r²SCAN predicts that LaPdBi (F-43m) has a cell volume per atom of 27.7 A^3/atom. r²SCAN predicts that NaMn2AsS (P3m1) has a cell volume per atom of 20.7 A^3/atom. r²SCAN predicts that Li3Sc2Mg2B2 (P-6m2) has a cell volume per atom of 18.2 A^3/atom. r²SCAN predicts that LaNi3Si3 (Pm-3n) has a cell volume per atom of 17.3 A^3/atom. r²SCAN gives Ti4CrGa3 (I4/mcm) a cell volume per atom of 15.8 A^3/atom. r2SCAN+rVV10 gives B2TeSe2 (Cmcm) a cell volume per atom of 24.1 A^3/atom. r²SCAN predicts that LuCuZnAs2 (P3m1) has a cell volume per atom of 18.8 A^3/atom. r2SCAN+rVV10 predicts that La3MgC (Pm-3m) has a cell volume per atom of 29.5 A^3/atom. r²SCAN gives K5Ag3O4 (Fmm2) a cell volume per atom of 23.3 A^3/atom. r2SCAN+rVV10 predicts that Mg2ZrI6 (P3m1) has a cell volume per atom of 32.9 A^3/atom. r²SCAN predicts that Ni4CdBi (F-43m) has a cell volume per atom of 14.2 A^3/atom. r²SCAN gives Cs3Ho2F9 (R3m) a cell volume per atom of 20.9 A^3/atom. r²SCAN gives CeCd2F8 (I-42m) a cell volume per atom of 14.6 A^3/atom. r²SCAN gives Fe5SnS8 (R-3m) a cell volume per atom of 18.4 A^3/atom. r2SCAN+rVV10 predicts that Ba(OH)2·H2O (Cmc21) has a cell volume per atom of 10.1 A^3/atom. r²SCAN gives LiCo2RhO6 (R3) a cell volume per atom of 9.0 A^3/atom. PBE predicts that Co3CuN (Pm-3m) has a cell volume per atom of 10.4 A^3/atom. PBE predicts that Hf3N4 (Cm) has a cell volume per atom of 18.4 A^3/atom. Experimentally, Hf3N4 (I-43d) has a volume of 10.75 Å³/atom (diffraction). HSE06 predicts that BaB2O4 (R3c) has a cell volume per atom of 14.0 A^3/atom. As measured, it has a volume of 13.66 Å³/atom (163 K, diffraction). PBE predicts that HfIrBe (Pnma) has a cell volume per atom of 14.7 A^3/atom. PBE gives DyReB3 (P2_1/m) a cell volume per atom of 11.2 A^3/atom. r2SCAN+rVV10 predicts that CaSi(OH)6 (R3) has a cell volume per atom of 8.1 A^3/atom. r2SCAN+rVV10 predicts that vacancy-ordered double perovskite Rb2TiBr6 has a cell volume per atom of 31.2 A^3/atom. PBE gives KPd4B4 (I4/m) a cell volume per atom of 13.9 A^3/atom.